When RbTe₂Se₆ (space group No. 166) is calculated with PBEsol, the average volume per atom is 33.8 Å³/atom. When Li4Fe4As3Bi (space group P4mm) (-1.6% uniaxial strain along [001]) is calculated with PBEsol, the average volume per atom is 15.0 Å³/atom. When TiTaAl2 (space group I4/mmm) is calculated with PBE, the average volume per atom is 16.4 Å³/atom. We ran EAM (force field) on AlAg (space group No. 187) ((0001) plane strained biaxially by -0.8%) (remark: doubtful: it relaxed to a cell whose proportions differ from the given one's by over 8%) and found that its average volume per atom is 16.7 Å³/atom. Experiment gives unstrained AlAg (R-3m) a volume of 17.18 Å³/atom (diffraction). When PdCuAuBi (space group F-43m) (at 5 GPa) is calculated with LDA, the average volume per atom is 16.5 Å³/atom. We ran PBEsol on calcite-type FeCO₃ (spins antiparallel between neighbouring (0001) planes) and found that its average volume per atom is 9.4 Å³/atom. Experiment gives FeCO3 (R-3c) a volume of 9.75 Å³/atom (diffraction). When K2SrH2Br2 (space group P4/mmm) (at 4 GPa) is calculated with PET-OMat-S+D3(BJ) (machine-learned potential), the average volume per atom is 25.7 Å³/atom. When SnGe3Si2N8 (space group Pm) is calculated with PET-OMAD-S (machine-learned potential), the average volume per atom is 12.3 Å³/atom.